Simulation summary

| compound | symmetry | functional | volume [Å3/atom] | observed |
|---|---|---|---|---|
| CuCo2 | No. 164 | PET-OMat-S (machine-learned potential) | 11.2 | - |
| niggliite (SnPt) | - | GGA-PBE | 20.9 | volume = 19.81 Å³/atom (diffraction) |